When Ca2SeS [P63/mmc, no. 194] is calculated with hybrid DFT (HSE06), the calculated least direct gap is 3.90 eV and the calculated band gap with spin-orbit coupling is 2.93 eV.

When AgScCl4 [Cmmm, no. 65] is calculated with DFT (r2SCAN), the formation energy is -1.82 eV/atom.

We ran DFT (r2SCAN) on the (001) surface of Nb2N3 [P-4m2] and found that its surface energy is 1.48 J/m2.

When SrCa(CO3)2 [Pmc21, no. 26] is calculated with DFT (r2SCAN), the calculated band gap is 5.50 eV.

We ran DFT (r2SCAN) on Mo6Zn3GeN2 [R32, no. 155] and found that its density is 9.28 g/cm³, its cohesive energy is 4.46 eV/atom and its states at Fermi level is 0.735 per eV per atom.

We ran DFT (r2SCAN) on TaNb3Fe4Ru4Al4 [P-43m, no. 215] and found that its shear modulus is 139 GPa and its Young's modulus is 348 GPa.

When InGa2AlO6 [Pna21, no. 33] is calculated with r2SCAN+rVV10, the hole mass in the heaviest direction is 13.03 mₑ and the holes' distance to the next band at their edge is 0.07 eV.

We ran r2SCAN+rVV10 on Li2BiTaO6 [Pc] and found that its density is 7.62 g/cm³, its energy above competing phases is 21 meV/atom and its cohesive energy is 5.27 eV/atom.

When V2TcSi [F-43m, no. 216] is calculated with DFT (PBEsol), the shear modulus is 66 GPa and the Young's modulus is 182 GPa.

We ran DFT (r2SCAN) on the PbTi3O7 (011) surface [P21/m, no. 11] and found that its surface energy is 0.70 J/m2.

When LuB2C2 [Pbam] is calculated with DFT (PBEsol), the density is 7.53 g/cm³ and the states at Fermi level is 0.17 per eV per atom.

We ran DFT (r2SCAN) on Pd7RhS8 [Pm, no. 6] and found that its density is 6.62 g/cm³, its energy above competing phases is 37 meV/atom and its cohesive energy is 4.05 eV/atom.

When Pt2Ga3 [P-3m1] is calculated with r2SCAN+rVV10, the shear modulus is 48 GPa and the Young's modulus is 130 GPa.

When Ag3PbZn2O6 [C2/m, no. 12] is calculated with DFT (r2SCAN), the formation energy is -0.83 eV/atom.

We ran r2SCAN+rVV10 on Ga7P7H3Cl3 [Pmn21] and found that its net magnetic moment is 0.00 μB/atom.

We ran DFT (r2SCAN) on the filled beta-Mn-type Mo3Pt2N (221) surface (slab: large) and found that its adsorption energy of C by r2SCAN is 1.32 eV, its adsorption energy of O by r2SCAN is -1.98 eV and its adsorption energy of C less that of O by r2SCAN is 3.30 eV.

When MgPo (magnesium polonide) [F-43m, no. 216] is calculated with r2SCAN+rVV10, the volume is 36.4 Å³/atom.

We ran DFT (r2SCAN) on Bi16NiPtTi14O56 [C2] and found that its formation energy is -2.23 eV/atom.

We ran DFT (r2SCAN) on Rb2PdH4 [P42/mnm, no. 136] and found that its net magnetic moment is 0.00 μB/atom.

We ran hybrid DFT (HSE06) on RuReSiO8 [C2221, no. 20] and found that its calculated band gap is 2.23 eV.

We ran DFT (r2SCAN) on Co2SnGe [P21/c, no. 14] and found that its volume is 14.8 Å³/atom.

When KInTe2 [I4/mcm] is calculated with r2SCAN+rVV10, the shear modulus is 14 GPa and the Young's modulus is 35 GPa.

We ran DFT (r2SCAN) on Si8O17 [Imm2, no. 44] and found that its density is 1.83 g/cm³, its energy above competing phases is 38 meV/atom and its cohesive energy is 6.29 eV/atom.

When BiO2 [Pna21] is calculated with hybrid DFT (HSE06), the calculated least direct gap is 2.32 eV. In experiments on BiO2 (C2/c), the optical gap is 2.0 eV (at an unstated temperature).